PBEsol predicts that Nb3Cr3C2N4 (P3m1, No. 156) has a V/N of 9.5 Å³/atom.

HSE06 gives Ba5BiPO2 (Cm, No. 8) a V/N of 32.5 Å³/atom.

PET-OMAD-S (machine-learned potential) predicts that intermetallic Mg3RuPd2Pb3 (P-62m, No. 189) has a V/N of 19.4 Å³/atom.

When unstrained VRh (P4/mmm) is measured, the volume is 13.58 Å³/atom (diffraction). PET-OMat-S (machine-learned potential) gives L10 VRh (uniaxial [100] strain of +1%) a V/N of 13.8 Å³/atom.

PET-MAD-S 1.6 (machine-learned potential) predicts that Nb2MoAl (Fm-3m) has a V/N of 16.5 Å³/atom.

r²SCAN gives TiAl3-type Pd3In (I4/mmm, No. 139) (uniaxial [100] strain of -1.5%) a V/N of 16.0 Å³/atom.

PBEsol predicts that the barium strontium mercury germanide BaSrHgGe (P4/nmm, No. 129) has a V/N of 30.7 Å³/atom.

r²SCAN predicts that Ni2CuAl3 (P3m1) has a V/N of 12.8 Å³/atom.

OFR2 predicts that ZnGeF6 (P-31c, No. 163) has a V/N of 11.4 Å³/atom.

HSE06 gives La2C2As4ClF (Pm) a V/N of 25.4 Å³/atom.

Experiment gives Np (Pnma) a volume of 19.22 Å³/atom (diffraction). PET-OMat-S (machine-learned potential) predicts that Np (Im-3m, No. 229) has a V/N of 18.1 Å³/atom.

PBEsol predicts that intermetallic Ti4Mo3 (C2/m, No. 12) (ε_biax = +1.5% in the (100) plane) has a V/N of 15.8 Å³/atom.

MACE-MPA-0 (machine-learned potential) predicts that Au2B2S2TeSe (C2, No. 5) has a V/N of 19.6 Å³/atom.

LDA predicts that CuAl2-type FeGe2 has a V/N of 13.4 Å³/atom.

PET-OMat-S (machine-learned potential) predicts that the hafnium cobalt nickel silicide Hf4CoNi3Si4 (Pmm2, No. 25) has a V/N of 16.4 Å³/atom.

MACE-MPA-0 (machine-learned potential) predicts that the calcium ruthenium nitride CaRuN3 (Cmcm, No. 63) has a V/N of 14.1 Å³/atom.